DFT results

Ga7As6Bi (I-4m2) by PET-MAD-S 1.6+D3(BJ) (machine-learned potential) (remark: without LO-TO splitting) → highest zone-center phonon 277 cm-1
Ti2NbC2N (P3m1) by DFT-PBEsol (remark: without LO-TO splitting) → highest zone-center phonon 658 cm-1
TiBaAs2 (P63/mmc), +1.2% (0001) biaxial strain by HISS (remark: without LO-TO splitting) → highest zone-center phonon 278 cm-1
BiMoAs (C2/m) by DFT (LDA) (remark: without LO-TO splitting) → highest zone-center phonon 277 cm-1
ReLaSi2 (Cmcm) by DFT-HSE06 (remark: without LO-TO splitting) → highest zone-center phonon 425 cm-1
ZrNb3Al2C2 (P3m1) by PET-OMAD-S (machine-learned potential) (remark: without LO-TO splitting) → highest zone-center phonon 643 cm-1
YPdP (F-43m) by DFT-r2SCAN (remark: without LO-TO splitting) → highest zone-center phonon 218 cm-1
MoSi2-type AlCr2, uniaxially strained by -1% along [100] by DFT-r2SCAN (remark: without LO-TO splitting) → highest zone-center phonon 407 cm-1
Br (P21/c) by HSE06+D3(BJ) (remark: without LO-TO splitting) → highest zone-center phonon 294 cm-1 [experimental value: Br (Cmce): highest zone-centre phonon = 302 cm⁻¹ (Raman spectroscopy)]
CdZnHgSe3 (Cc), uniaxially strained by -2% along [010] by DFT-PBEsol (remark: without LO-TO splitting) → highest zone-center phonon 214 cm-1
stannite HgCu2SiTe4 (I-42m), +3% (110) biaxial strain by PET-MAD-S 1.6+D3(BJ) (machine-learned potential) (remark: without LO-TO splitting) → highest zone-center phonon 334 cm-1
In2Pt2CdAl (P-4m2) by DFT-r2SCAN (remark: without LO-TO splitting) → highest zone-center phonon 228 cm-1
RuMnNb2 (Fm-3m) by DFT-HSE06 (remark: without LO-TO splitting) → highest zone-center phonon 250 cm-1
CrZr2N (R-3m) by DFT-PBEsol (remark: without LO-TO splitting) → highest zone-center phonon 505 cm-1
HfZn2SiO6 (R3) by r²SCAN+D3(BJ)-ATM (remark: without LO-TO splitting) → highest zone-center phonon 814 cm-1
ZrCaO3 (R-3) by MACE-MPA-0 (machine-learned potential) (remark: without LO-TO splitting) → highest zone-center phonon 615 cm-1
double perovskite Sr2AlTaO6 (Fm-3m), +2.4% uniaxial strain along [001] by DFT-PBEsol (remark: without LO-TO splitting) → highest zone-center phonon 851 cm-1
Y6LuScO2 (Fm-3m) by DFT-r2SCAN (remark: without LO-TO splitting) → highest zone-center phonon 291 cm-1
Sn2Ir2Al (P-3m1) by MACE-MPA-0 (machine-learned potential) (remark: without LO-TO splitting) → highest zone-center phonon 265 cm-1
CuAgF6 (P312), +2.4% shear, axes [11-20] and [1-100] by DFT-HSE06 (remark: without LO-TO splitting) → highest zone-center phonon 528 cm-1
AuGaTe2 (P1) by r²SCAN+D3(BJ) (remark: without LO-TO splitting) → highest zone-center phonon 242 cm-1
Al2Ga2In3As7 (I-4m2) by PET-MAD-S 1.6+D3(BJ) (machine-learned potential) (remark: without LO-TO splitting) → highest zone-center phonon 380 cm-1
Pt3HfS8 (P-3m1), +1.5% (0001) biaxial strain by HSE06+D3(BJ) (remark: without LO-TO splitting) → highest zone-center phonon 363 cm-1
TiLuNO2 (I212121) by DFT-PBEsol (remark: without LO-TO splitting) → highest zone-center phonon 869 cm-1